DFT results

NbWCr$_2$N$_2$ (No. 129), -1.5% equibiaxial strain in (100) by MACE-MPA-0 (machine-learned potential) => cell volume per atom 11 Å3/atom
rock-salt AgF (No. 225) by SCAN => cell volume per atom 15 Å3/atom; vs experimental value: volume 14.89 Å³/atom (diffraction)
ordered Hf$_{0.5}$Zr$_{0.5}$O$_2$ (No. 166) by GGA-PBEsol => cell volume per atom 11 Å3/atom
c-TiS$_2$ by DFT-LDA => cell volume per atom 18 Å3/atom; vs experimental value: TiS2 (C2/m): volume 39.12 Å³/atom (diffraction)
tetragonal PbTiO3 (P4mm), -1% biaxial strain in the (110) plane by PET-OMat-S (machine-learned potential) (remark: doubtful: it relaxed to a cell whose proportions differ from the given one's by over 8%) => E$_{strained}$ − E$_{unstrained}$ 1.358 meV per atom, mean in-plane stress σ$_∥$ (positive = tensile) -1.587 GPa
ordered HgSe$_{0.5}$Te$_{0.5}$ (No. 156), same cell size and shape as Cd$_2$SeTe by GGA-PBE (remark: doubtful) => G$_H$ 11.06 GPa, isotropic Young's modulus in the Voigt–Reuss–Hill (VRH) scheme 30.54 GPa, elastic constant C$_{11}$ 57.22 GPa, elastic constant C$_{12}$ 39.22 GPa, elastic constant C$_{13}$ 29.48 GPa, elastic constant C$_{33}$ 71.56 GPa
Ca$_2$PCl (No. 156) by GGA-PBEsol (remark: without LO-TO splitting) => ω$_{max}$(Γ) 270 cm^-1
cubic perovskite RbZnF3 (Pm-3m) by r2SCAN+D3(BJ) => effective mass of electrons 0.44 m0
Cu2NiO4 (Imma), -1.5% biaxial strain in the (001) plane by GGA-PBE => DOS within ~0.4 eV of E$_F$ 0.655 states/eV per atom, E$_{strained}$ − E$_{unstrained}$ 2.071 meV per atom, mean in-plane stress σ$_∥$ (positive = tensile) -2.329 GPa
delta-Ni$_5$Ga$_3$, [100] axis strained by +3%, remaining dimensions unchanged by revPBE => DOS within ~0.2 eV of E$_F$ 0.479 states/eV per atom
ordered Ge$_{0.2}$Si$_{0.8}$C (No. 160) by GGA-PBE => directionally averaged hole effective mass (harmonic mean) 0.581 m0
CsLiS2 (P3m1) by SevenNet-0+D3(BJ) (machine-learned potential) => cell volume per atom 29 Å3/atom
In6GaAs7 (R3m), +0.5% biaxial strain in the (0001) plane by GGA-PBE => a 4.357 angstrom, cell parameter along the c axis 74.12 angstrom, mass density 5.244 g/cm³, average nearest-neighbor distance 2.644 angstrom, shortest center-to-vertex distance in the In coordination polyhedron 2.671 angstrom, longest In bond length in the first coordination shell 2.686 angstrom
Hf$_2$ZrTiO$_8$ (No. 111) by GGA-PBEsol (remark: doubtful: it includes the strain energy of another functional's geometry) => formation energy per atom -3.4 eV per atom
ordered Ge$_{0.25}$Si$_{0.75}$ (No. 115) by GFN1-xTB (tight binding) (remark: without LO-TO splitting) => ω$_{max}$(Γ) 436 cm^-1; vs experimental value: Ge0.25Si0.75 (diamond-type random alloy, Fd-3m): highest zone-centre phonon 502 cm⁻¹ (film, 300 K, Raman scattering)
natisite-type Li$_2$TiSiO$_5$, +0.75% equibiaxial strain in (001) by GGA-PBE => effective mass of electrons 2.27 m0